r2SCAN meta-GGA predicts that Cu8Ga7TcO16 (P1) (remark: the magnetic order is undecided) has a maximum local magnetic moment of 0.79 μ_B, a μ0M of 0.06 T and an energy gain of the FM state over the most stable alternative spin configuration of -2 meV per magnetic atom.

r²SCAN, by a search for non-collinear orders predicts that Mn₃O₄ (manganomanganic oxide) (I4₁/amd, tetragonal) has a total magnetization from a noncollinear calculation of 0.00 μB per formula unit.

r2SCAN meta-GGA predicts that the (101) face of S₃Sr₂Zn (Pnma, orthorhombic) has a surface energy σ of 0.6 J m⁻².

r²SCAN+rVV10 gives Aurivillius-phase calcium bismuth tantalate (Cmc2₁, orthorhombic) an average volume per atom of 13 Å3/atom. In experiments on it, the volume is 13.21 Å³/atom (diffraction).

RPA, on RPBE's structures predicts that the (110) face of GeMn₂V (Fm3̄m, cubic) (sites: 1) (remark: relaxed again to a volume 12% smaller than its try's) has a H adsorption energy (RPA) of -0.83 eV.

DD-r²SCANH with spin-orbit coupling predicts that Li₂PRbS₄ (I4̄2m, tetragonal) has a calculated VBM–CBM gap of 4.5 eV.

r2SCAN meta-GGA gives LaN₂Th (R3̄m, rhombohedral) a density of 9.24 g/cm^3, an E_compound − E_competing phases of -12 meV per atom, an E_coh of 6.56 eV/atom and a total DOS at the Fermi energy of 0.33 per eV per atom.

an optimally tuned hybrid (PBE-based, with a spin-orbit correction) gives Ruddlesden-Popper dibarium stannate (I4/mmm, tetragonal) a calculated energy difference ΔEg between the smallest direct and fundamental band gaps using the optimally tuned (OT) hybrid of 0.31 eV.

r2SCAN meta-GGA predicts that Heusler AlHfPd₂ has a shear modulus G of 22 GPa and a Young's modulus of elasticity of 63 GPa.

r²SCAN+rVV10 predicts that the (101̄) face of FeRhSb₆ (C2/m, monoclinic) has a surface energy σ of 1.0 J m⁻².

rev-vdW-DF2 predicts that S₂Sb (C2/m, monoclinic) has an interlayer slip barrier per unit area of 3.02 meV Å⁻².

an estimate of Ce³⁺'s light (r²SCAN+U ΔSCF and a learned potential's force constants, scaled to measurement) predicts that CaAl2Se4 (Fddd) has an estimated Ce³⁺ 5d–4f photoluminescence (PL) energy of 2.85 eV.

GGA-PBEsol predicts that interstitial C in tetragonal WSi2 (I4/mmm) has an interstitial carbon binding energy of -4.39 eV, a volume change on inserting one C atom of 9.2 Å³ and a change in total magnetic moment of the cell on adding one C atom of 0.00 μ_B.

r2SCAN meta-GGA predicts that the (010) face of As₄BaCsFe₄ (Cmmm, orthorhombic) (remark: on (010), O next to Ba and Cs, H to As and Ba) has a dissociative chemisorption energy of H₂O with fragments on neighbouring sites at the r²SCAN level of -0.72 eV.

r2SCAN meta-GGA predicts that Ga₂Rh₃Sr (P6/mmm, hexagonal) has a B0 of 134 GPa.

r²SCAN+rVV10 predicts that the (001) surface of AgIn2AsSe2 (I-4m2) has a surface energy σ of 0.3 J m⁻².

r²SCAN+rVV10 predicts that the (100) face of AgAlSnTe₄ (I4̄, tetragonal) has a surface energy σ of 0.5 J m⁻².

r²SCAN+U predicts that O₄WZn₂ (C2/c, monoclinic) has an average volume per atom of 13 Å3/atom.

r2SCAN meta-GGA gives the point defect Bᵢ in B₂V₃ (P4/mbm, tetragonal) an interstitial boron binding energy of -2.21 eV, a volume change on inserting one B atom of 8.6 Å³ and a change in total magnetic moment of the cell on adding one B atom of 0.00 μ_B.

r2SCAN meta-GGA gives BaNaSn (Imm2, orthorhombic) an average volume per atom of 35 Å3/atom.

r²SCAN+rVV10 gives Ag₂GeK₂S₄ (Fddd, orthorhombic) a density of 3.78 g/cm^3, an E_compound − E_competing phases of -12 meV per atom and an E_coh of 3.52 eV/atom.

PET-MAD, by classical dynamics gives Cu15Te8 (P3m1) (temperature: 800) a mean linear thermal expansion coefficient from 300 to 800 K by molecular dynamics with a universal interatomic potential of 43.9 ppm/K.

r2SCAN meta-GGA gives the (110) face of Br₂O₈Pr₂Zr₃ (Pbcn, orthorhombic) a surface energy σ of 0.5 J m⁻².

RPBE predicts that the (001) face of α-Bi₂Pd has a RPBE-calculated carbon adsorption energy ΔE_C* of 4.52 eV.